{"compound": "Hf₄ZnGaN₂", "space_group": "P6̄m2, no. 187", "system": "V_{Zn}× center, 32-atom cell, from the pure elements", "method": "r2SCAN meta-GGA", "defect formation energy [eV]": 2.49}
{"compound": "Pt₃Cu₂Al₁₀", "space_group": "I4/mmm, no. 139", "system": "Hᵢ× center, 30-atom cell", "method": "DFT (PBEsol)", "near-Fermi-level density of states (DOS, window half-width ≈ 0.4 eV) [states/eV per atom]": 0.337}
{"compound": "Au₁₃In₃", "space_group": "P6̄m2, no. 187", "system": "Mg_{In} center (site 1 of 2), 1 in 6", "method": "DFT (PBEsol)", "remark": "doubtful", "substitution energy E_sub [eV]": -1.12}
{"compound": "D024 TiPt3", "space_group": "P63/mmc", "system": "Li substituting for Pt (site 2 of 2), 1 in 24", "method": "rev-vdW-DF2", "remark": "doubtful: it includes the strain energy of another functional's geometry", "substitution energy E_sub [eV]": 0.23}
{"compound": "In2GaTe2Se", "space_group": "C2", "system": "I substituting for Se, 1 in 5", "method": "BEEF-vdW", "substitution energy E_sub [eV]": -0.21}
{"compound": "CaIn2Ge2", "space_group": "P-3m1", "system": "La substituting for Ca, 1 in 6", "method": "DFT (PBEsol)", "substitution energy E_sub [eV]": -0.51}
{"compound": "SbAs₂Se₆", "space_group": "C2/c, no. 15", "method": "DFT (PBEsol)", "atomic volume [Å³/atom]": 24.1}
{"compound": "YbZn₂As₂", "space_group": "P3̄m1, no. 164", "method": "DFT (PBEsol)", "heat of formation [eV per atom]": -0.64}
{"compound": "(1 1 0)-oriented LiTlSe₂ surface", "space_group": "I4̄2d, no. 122", "system": "10.5 Å film", "method": "r2SCAN meta-GGA", "E_vac − E_VBM [eV]": 6.15}
{"compound": "(112̄0)-oriented Mn₂AuN surface", "space_group": "R3̄m, no. 166", "system": "7.2 Å film", "method": "DFT (PBEsol)", "surface energy [J/m2]": 1.90}
{"compound": "IrNi₆Cu", "space_group": "Fmmm, no. 69", "method": "DFT (PBEsol)", "near-Fermi-level density of states (DOS, window half-width ≈ 0.4 eV) [states/eV per atom]": 1.558, "spin polarization P close to the Fermi level [%]": -28.13, "maximum site-projected spin moment [μB]": 0.480}
{"compound": "Au₂Ag", "space_group": "I4₁/amd, no. 141", "system": "Ag_{Au}× center (next to 4 Ag and 8 Au), 24-atom cell, Au-rich", "method": "N12", "remark": "doubtful: it includes the strain energy of another functional's geometry", "defect formation energy [eV]": 0.08}
{"compound": "ZnMoF₆", "space_group": "C2/m, no. 12", "system": "isolated sheet, 1 layer", "method": "DFT-LDA", "maximum site-projected spin moment [μB]": 1.624}
{"compound": "Co₂PtNi₃Al₆", "system": "film with its surfaces parallel to the (100) planes, about 12 Å thick ({102} on the underlying tetragonal axes), with Ir for the outermost Co", "method": "r2SCAN meta-GGA", "net spin moment [μB per atom]": 0.08}
{"compound": "Pt₃Ag₂", "space_group": "P3̄m1, no. 164", "system": "Ir_{Pt} center (next to 3 Ag and 9 Pt), 1 in 21", "method": "HSE06 hybrid DFT", "near-Fermi-level density of states (DOS, window half-width ≈ 0.4 eV) [states/eV per atom]": 0.546}
{"compound": "Al₂SeS₂", "space_group": "Cc, no. 9", "method": "HSE06 hybrid DFT", "mean nearest-neighbour (NN) distance of sulfur for a coordination number of 2 [Å]": 2.240, "mean nearest-neighbour (NN) distance of selenium for a coordination number of 2 [Å]": 2.418}
{"compound": "W₂Mo₃S₄Se₆", "space_group": "Cm, no. 8", "system": "isolated sheet, 1 layer", "method": "HSE12s", "CBM depth below vacuum [eV]": 3.96}
{"compound": "RbCu₄Se₃", "space_group": "P4/mmm, no. 123", "system": "Cd_{Cu} center, 1 in 16", "method": "r2SCAN meta-GGA", "near-Fermi-level density of states (DOS, window half-width ≈ 0.4 eV) [states/eV per atom]": 0.405}
{"compound": "Co₂NiPtCu₆", "space_group": "Pm, no. 6", "method": "AM05", "remark": "doubtful: it includes the strain energy of another functional's geometry", "ΔE_mix vs. R3m CoNiCu₃ and R3m CoPtCu₃ [meV/atom]": -20.30}
{"compound": "ZnSiO3", "space_group": "Pnma", "method": "DFT (PBEsol)", "bulk modulus B_0 [GPa]": 262, "experimental value": "ZnSiO3 (ilmenite): bulk modulus = 216 GPa (K' assumed 4, static compression XRD)"}
{"compound": "HfTiNi₈", "space_group": "P4/m, no. 83", "method": "r2SCAN meta-GGA", "calculated density [g/cc]": 9.802, "mean nearest-neighbour distance [Å]": 2.452, "lattice parameter a [Å]": 5.717, "cell length c [Å]": 3.607, "mean nearest-neighbour (NN) distance of titanium for a coordination number of 12 [Å]": 2.545, "mean nearest-neighbour (NN) distance of hafnium for a coordination number of 12 [Å]": 2.610}
{"compound": "TaNb₅V₂C₄", "space_group": "Pm, no. 6", "system": "v_{V}× center (site 1 of 2), 24-atom cell, from the pure elements", "method": "DFT (PBEsol)", "defect formation energy [eV]": 4.57}
{"compound": "Zr3CoGe2", "space_group": "Pnma", "system": "(100) surface, 10.6 Å film", "method": "PET-OMat-S (machine-learned potential)", "surface energy [J/m2]": 1.50}
{"compound": "LiMnO₂", "space_group": "Fddd, no. 70", "method": "BLYP", "maximum site-projected spin moment [μB]": 3.334, "experimental value": "LiMnO2 (Pmmn): ordered moment = 3.69 μB (for Mn, 11 K, neutron powder diffraction)"}